DFT results

When the (1 0 0) Rh5Ge2Si surface (space group Pbam, #55) (13.4 Å thin film) is calculated with HISS, the calculated energy gap is 0.00 eV.

When BaNaSeF (space group P4/nmm, #129) is calculated with vdW-DF2, the calculated energy gap is 2.90 eV.

When a (001) slab of SrPtIn (around 14 Å in thickness, indices relative to the ordered structure's axes, outermost Pt exchanged for Au) is calculated with HISS, the calculated energy gap is 0.00 eV.

We ran HSE06+D3 on BiSb5Se9 (space group P31m, #157) and found that its calculated energy gap is 0.65 eV.

We ran vdW-DF-cx on an atomically thin sheet of PbClI (space group P3m1, #156) (4 monolayers) and found that its calculated energy gap is 1.99 eV.

When the (1 0 0) Cu2GaAsSe4 surface (space group I-42m, #121) (14.2 Å thin film) is calculated with N12-SX, the calculated energy gap is 0.41 eV.

We ran r2SCAN on Hg2MgBe2Se3Te2 (space group Cm) and found that its calculated energy gap is 0.82 eV.

We ran PBEsol on the (1 0 0) V2PtSi2 surface (space group P4/mbm, #127) (12.4 Å thin film) and found that its calculated energy gap is 0.00 eV.

We ran HSE06 on InSbTe2 (space group R3m, #160) and found that its calculated energy gap is 0.00 eV.

We ran HSE06 on Mg4HfZrTi2O12 (space group R3) and found that its calculated energy gap is 5.12 eV.

When the (1 0 0) Ga2AsSb surface (space group Pmn2_1, #31) (6.2 Å thin film) is calculated with HISS, the calculated energy gap is 0.85 eV. As measured, bulk GaAs0.5Sb0.5 (alloy, F-43m) has a band gap of 0.81 eV.

We ran HSE06 on the (3 1 1) cubic calcium difluoride surface (21.2 Å thin film) and found that its calculated energy gap is 7.60 eV. Experimentally, bulk CaF2 (Fm-3m) has a band gap of 12.1 eV (bulk).

When PbZnSeTe (space group P3m1, #156) is calculated with LDA, the calculated energy gap is 0.35 eV.

We ran HSE06 on the (0 0 1) NiSeS surface (space group P2_13, #198) (14.2 Å thin film) and found that its calculated energy gap is 0.00 eV.

When ZnCd5Se3S3 (space group Pm, #6) is calculated with M06-SX, the calculated energy gap is 1.98 eV.

When the (0 0 1) alpha-silver vanadium trioxide surface (space group C2/c, #15) (5.3 Å thin film) is calculated with LDA+U, the calculated energy gap is 1.80 eV.

We ran DD-RSH-CAM on BeAg2SiSe4 (space group I-4, #82) and found that its calculated energy gap is 2.74 eV.

When the (0001) surface of trigonal Te (space group P3121) (4.0 Å film) is calculated with HSEsol, the calculated energy gap is 0.00 eV. When bulk Te (P3121) is measured, the band gap is 0.33 eV.

We ran HSE06 on the (1 0 0) NbSn2 surface (space group I4/mmm, #139) (9.1 Å thin film) and found that its calculated energy gap is 0.00 eV. In the lab, bulk NbSn2 (Fddd) shows a band gap of 0 eV (a metal, no gap).

When the (11-20) surface of SrNiCuSi (space group R3m) (6.1 Å film) is calculated with r2SCAN, the calculated energy gap is 0.00 eV.

We ran r2SCAN+SOC on the (11-20) RhSn surface (space group P6_3/mmc, #194) (7.8 Å thin film) and found that its calculated energy gap is 0.00 eV.

When the (11-20) Pb3CdS2Se2 surface (space group R-3m, #166) (6.2 Å thin film) is calculated with HSE06, the calculated energy gap is 0.98 eV.

We ran HSE06 on ZrSnSe4 (space group Imm2, #44) and found that its calculated energy gap is 0.89 eV.

We ran LDA on a sheet of ThOPo (space group P4/nmm) (1 layer) and found that its calculated energy gap is 0.65 eV.

We ran PBEsol+D3 on alpha-gallia (space group R-3c, #167) and found that its calculated energy gap is 2.73 eV. Experimentally, it has a band gap of 5.1 eV (α, corundum).

We ran HISS on the (10-10) La3FeAl3Si2 surface (space group P-62m, #189) (18.3 Å thin film) and found that its calculated energy gap is 0.00 eV.

When the (11-20) MgPb2S2Se surface (space group P-3m1, #164) (8.1 Å thin film) is calculated with HSE06, the calculated energy gap is 2.35 eV.

When a (001) slab of Cr2TeO6 (roughly 9 Å in thickness, outermost O sites occupied by S) is calculated with HSE12s, the calculated energy gap is 0.00 eV.

We ran HSEsol+SOC on cadmium(II) telluride (CdTe) (space group Pmmn, #59) and found that its calculated energy gap is 1.23 eV. As measured, CdTe (F-43m) has a band gap of 1.45 eV (bulk).

When the (0 0 1) LaBiO4 surface (space group C2/c, #15) (10.3 Å thin film) is calculated with HSE06, the calculated energy gap is 2.28 eV.

We ran vdW-DF-C09 on the (0 1 0) Fe2HfSi2 surface (space group Pbcm, #57) (3.5 Å thin film) and found that its calculated energy gap is 0.00 eV.

We ran rMS-RPBEl on Co3Ni3Cu10 (space group Cmmm, #65) and found that its calculated energy gap is 0.00 eV.